DFT results

With hybrid DFT (HSE06), we obtain for MnO2 [P42nm] (at 12 GPa) a largest spin moment on one atom of 2.485 μB. In the lab, MnO2 (P42/mnm) at ambient pressure shows an ordered moment of 2.34 μB (for Mn).